Calculated properties

Task: estimate the MACE-MPA-0 (machine-learned potential) result for an atomically thin sheet of WReS3Se (uniaxially strained in-plane by +3%, normal to a shortest lattice vector).
Answer: energy relative to the unstrained cell 8.667 meV/atom and uniaxial stress, positive in tension 3.117 N/m

Q: What does PBE+D3(BJ) give for ZrTiS2Se2 (space group P3m1) (-2% biaxial strain in the (0001) plane)?
A: The lattice constant a is 3.491 Å, the lattice constant c is 11.67 Å, the density is 4.868 g/cm³, the mean distance to the nearest neighbour is 2.514 Å, the shortest distance from Zr to its first shell of neighbours is 2.513 Å and the longest distance from Zr to its first shell of neighbours is 2.658 Å.

Task: estimate the DFT (LDA) result for Zn2SSe (space group No. 115).
Answer: volume 20.2 Å³/atom

Q: What does DFT-PBE give for AlB2P3 (space group No. 156) (under uniaxial strain of -0.5% in the [0001] direction) (remark: doubtful: the gap is so narrow that the bands may be inverted)?
A: The mean electron effective mass is 0.39 m_e.

Task: estimate the DFT-PBEsol result for Li3Ti2Ir3B (space group No. 160).
Answer: formation energy -0.32 eV/atom

Q: What does DFT-PBE give for RuCo3Si8 (space group No. 65)?
A: The volume is 13.6 Å³/atom.

Task: estimate the DFT-PBEsol result for B2 NiMn ([001]–[110] shear strain: +3%).
Answer: mean distance to the nearest neighbour 2.449 Å, shortest distance from Ni to its first shell of neighbours 2.449 Å and longest distance from Ni to its first shell of neighbours 2.519 Å

Task: estimate the DFT-r2SCAN result for HfTi3Si4 (space group No. 6).
Answer: lattice constant a 5.059 Å, lattice constant b 3.666 Å, lattice constant c 6.615 Å, density 5.880 g/cm³, mean distance to the nearest neighbour 2.500 Å and β of the conventional cell 90.50 °

Q: What does DFT-r2SCAN give for WVS2Se2 (space group P-6m2)?
A: The net magnetic moment is 0.16 μB/atom.

Q: What does DFT-r2SCAN give for TiV3O8 (space group Pmm2) (remark: doubtful: the cells may differ in a second way, such as a distortion that only some of them made, so their differences needn't come from the stated change)?
A: The density of states within about 0.4 eV of the Fermi level is 0.358 states/eV per atom and the spin polarisation near the Fermi level is 99.76 %.

Task: estimate the DFT-PBE result for KLaTi2O6 (space group No. 25).
Answer: calculated smallest direct gap 2.050 eV

Q: What does DFT-PBEsol give for WO3 (space group Pm-3m) (-2% biaxial strain in the (110) plane)?
A: The lowest optical phonon at the zone centre (negative if imaginary) is -284.4 cm⁻¹.

Q: What does DFT-PBE give for PbCd2S3 (space group No. 44)?
A: The calculated band gap is 1.85 eV.

Task: estimate the rSCAN result for Te2PbO6 (space group P21/c) (remark: doubtful: it includes the strain energy of another functional's geometry).
Answer: formation energy -1.06 eV/atom

Task: estimate the DFT-r2SCAN result for Ba2BiNbO6 (space group No. 38).
Answer: density 6.602 g/cm³, mean distance to the nearest neighbour 2.142 Å, lattice constant a 8.287 Å, lattice constant b 6.345 Å, lattice constant c 6.434 Å and mean distance from the Ba site to its 3 nearest neighbours 2.769 Å

Task: estimate the DFT (LDA) result for Cd3Br4Cl2 (space group P-1) (-3.6% biaxial strain in the (100) plane).
Answer: calculated smallest direct gap 2.828 eV

Task: estimate the DFT (LDA) result for hafnium silicate (HfSiO4) (space group No. 216).
Answer: volume 22.8 Å³/atom
Experiment gives HfSiO4 (I41/amd) a volume of 10.73 Å³/atom (diffraction).

Task: estimate the DFT-PBE result for tantalum pentoxide (Ta2O5) (space group No. 59) (P = 6 GPa) (remark: doubtful).
Answer: shortest distance from Ta to its first shell of neighbours 1.899 Å

Q: What does DFT-PBEsol give for zinc sulfide (ZnS) (space group No. 156)?
A: The calculated band gap is 2.11 eV.
In the lab, ZnS (phase not stated) shows a band gap of 3.6 eV (bulk).

Q: What does MACE-MPA-0+D3(BJ) (machine-learned potential) give for In6Te3Se2S (space group Cm) (+3.38% shear strain between [010] and [001])?
A: The energy relative to the unstrained cell is 0.806 meV/atom and the shear stress is 0.245 GPa.

Task: estimate the DFT-PBE result for HfZrTi2Si4 (space group No. 6) ((001) plane strained biaxially by +2.4%).
Answer: density of states within about 0.2 eV of the Fermi level 0.303 states/eV per atom, energy relative to the unstrained cell 15.18 meV/atom and mean in-plane stress, positive in tension 5.942 GPa

Task: estimate the GFN1-xTB (tight binding) result for IrCo3Si4 (space group No. 146).
Answer: elastic constant C44 66.05 GPa, Poisson's ratio (Hill average) 0.338, longitudinal speed of sound in a polycrystal 5.623 km/s, transverse speed of sound in a polycrystal 2.779 km/s and elastic Debye temperature 401.8 K

Q: What does DFT-PBEsol give for Cs2LiInCl6 (space group No. 166) ((0001) plane strained biaxially by -1.6%)?
A: The calculated smallest direct gap is 3.356 eV.

Q: What does DFT (LDA) give for CuPt-ordered GaAlAs2 (under uniaxial strain of -0.75% in the [0001] direction)?
A: The energy relative to the unstrained cell is 0.527 meV/atom and the uniaxial stress, positive in tension is -0.985 GPa.